First-principles data

lithium thiophosphate (I-42m), neutral vacant lithium site (Va_Li) (site 2 of 2), 32-atom cell by r²SCAN+D4 -> total magnetization of the cell 0.992 μ_B, highest spin magnetic moment among all atomic sites 0.062 μ_B
Sn2ZrPtTe2S2Se4, sheet by optB88-vdW -> computed band gap 0.26 eV
CrSr2O4Cl (Pbcm), tellurium-for-chlorine substitution (Te_Cl), 1 in 4 by DFT-PBEsol -> total magnetization of the cell 3 μ_B, highest spin magnetic moment among all atomic sites 0.593 μ_B
GaAlCdS4 (P2), antimony-for-cadmium substitution (Sb_Cd) (site 2 of 2), 1 in 4 by DFT-PBE -> unit-cell parameter a 5.816 angstrom, unit cell dimension b 9.977 angstrom, cell length c 5.818 angstrom, ⟨dNN⟩ (dopant site, 4-fold coordination) 2.715 angstrom, relative change in mean atomic volume 3.005 %
rutile hafnium oxide(0 0 1), 4.8 Å film by HSEsol -> computed band gap 3.96 eV; vs experimental value: bulk HfO2 (phase not stated): band gap = 5.8 eV (approximate value)
NiCeAs (P63/mmc) by DFT (r2SCAN) (remark: doubtful: it includes the strain energy of another functional's geometry) -> formation energy -1.12 eV per atom
SnZrHf2O8 (Pmmm) by SevenNet-0 (machine-learned potential) -> formation energy -3.04 eV per atom
AlGaNP(11-20) (P3m1), 8.6 Å film by revPBE (remark: doubtful: it includes the strain energy of another functional's geometry) -> surface energy 0.04 J/m^2
TlCsI2Br (P4/mmm) by DFT-PBE -> near-Fermi-level density of states (DOS, window half-width ≈ 0.4 eV) 0.235 states/eV per atom
WC-type chromium monocarbide(11-20) (P-6m2), 6.7 Å film by PW91 (remark: doubtful: it includes the strain energy of another functional's geometry) -> surface energy 3.47 J/m^2
wurtzite GaN (P63mc), (10-10) surface, 5.6 Å film by DFT-PBE -> CBM depth below vacuum 3.91 eV; vs experimental value: electron affinity = 4.06 eV ((10-10) face, scanning tunnelling spectroscopy in vacuum)
hexagonal H2CdO2 by PBE+D3(BJ) -> one-third of the trace of the high-frequency dielectric tensor 3.531, directionally averaged long-wavelength refractive index 1.879; vs experimental value: refractive index = 1.802 (at 589 nm, in the basal plane)